DFT results

UPb2TeO8 in P21/c, neutral Te-on-Pb antisite, 24-atom cell | DFT (r2SCAN) | theoretical widest gap near the Fermi level: 1.478 eV | theoretical gap between filled and empty levels: 0.597 eV
RbNaCuP in P2_1/m, neutral antisite Cu on the Na sublattice (CuNa), calculated in a cell of 32 atoms | vdW-DF-cx | theoretical widest gap near the Fermi level: 0.718 eV | theoretical gap between filled and empty levels: 0.718 eV
Bi2Ge3O9 in P63/m, Ti substituting for Ge, 1 in 6 | hybrid DFT (HSE06) | theoretical widest gap near the Fermi level: 4.509 eV | theoretical gap between filled and empty levels: 4.509 eV
Al8P3As2Sb3 in Cm, Ge substituting for As (site 1 of 2), 1 in 4 | DFT (LDA) | theoretical widest gap near the Fermi level: 0.570 eV | theoretical gap between filled and empty levels: 0.000 eV
chalcopyrite CuBS2, Pt-on-Cu substitution (PtCu), 1 in every 8 substituted | hybrid DFT (HSE06) | theoretical widest gap near the Fermi level: 0.994 eV | theoretical gap between filled and empty levels: 0.957 eV | net spin moment of the cell: 1 μB | largest spin moment on one atom: 0.488 μB [experimental value: undoped CuBS2 (I-42d): band gap = 3.61 eV (powder, UV-Vis diffuse reflectance)]
KAgSiF6 in P312, Mg-on-Ag substitution (MgAg), 1 in every 6 substituted | r²SCAN+D3(BJ) | theoretical widest gap near the Fermi level: 2.057 eV | theoretical gap between filled and empty levels: 0.774 eV
BaSb2B2O7 in R32, Hg-on-B substitution (HgB), 1 in every 6 substituted | hybrid DFT (HSE06) | theoretical widest gap near the Fermi level: 2.057 eV | theoretical gap between filled and empty levels: 1.246 eV | net spin moment of the cell: 1 μB | largest spin moment on one atom: 0.169 μB
BaHfWN4 in P2_1/m, Se-on-N substitution (SeN) (site 1 of 3), 1 in every 16 substituted | DFT (r2SCAN) | theoretical widest gap near the Fermi level: 1.126 eV | theoretical gap between filled and empty levels: 0.619 eV
Ga2Al4N3P3 in Cm | DD-RSH-CAM | theoretical widest gap near the Fermi level: 1.143 eV | theoretical gap between filled and empty levels: 1.143 eV
Mg2C3 in C2/m | DFT (LDA) | theoretical widest gap near the Fermi level: 1.553 eV | theoretical gap between filled and empty levels: 1.553 eV
CdBi2PbO6 in R3, P substituting for O (site 1 of 2), 1 in 24 | hybrid DFT (HSE06) | theoretical widest gap near the Fermi level: 1.222 eV | theoretical gap between filled and empty levels: 1.222 eV | net spin moment of the cell: 1 μB | largest spin moment on one atom: 0.408 μB
BaMgS2O8 in R-3, neutral S-site vacancy (VS), calculated in a cell of 48 atoms | hybrid DFT (HSE06) (remark: doubtful) | theoretical widest gap near the Fermi level: 3.226 eV
wolframite-type MgMoO4, Zn-on-Mo substitution (ZnMo), 1 in every 4 substituted | DD-RSH-CAM (remark: doubtful) | theoretical widest gap near the Fermi level: 3.089 eV [experimental value: MgMoO4 (C2/m): optical gap = 4.97 eV (the energy at which the edge's Urbach tails converge, from 100 to 500 K, by optical absorption, on a single crystal)]
Sb4SeTe5 in Cm, neutral Te-site vacancy (VTe) (site 1 of 5), calculated in a cell of 30 atoms | M06 | theoretical widest gap near the Fermi level: 0.985 eV | theoretical gap between filled and empty levels: 0.985 eV
Cd3Se2Te in P31m, Sb-on-Cd substitution (SbCd) (next to 4 Se), 1 in every 18 substituted | DFT (r2SCAN) | theoretical widest gap near the Fermi level: 0.699 eV | theoretical gap between filled and empty levels: 0.338 eV
MgZn7O8 in Cm, neutral Zn-site vacancy (VZn) (site 5 of 7), calculated in a cell of 32 atoms | hybrid DFT (HSE06) | theoretical widest gap near the Fermi level: 1.896 eV | theoretical gap between filled and empty levels: 0.339 eV | net spin moment of the cell: 2 μB | largest spin moment on one atom: 0.547 μB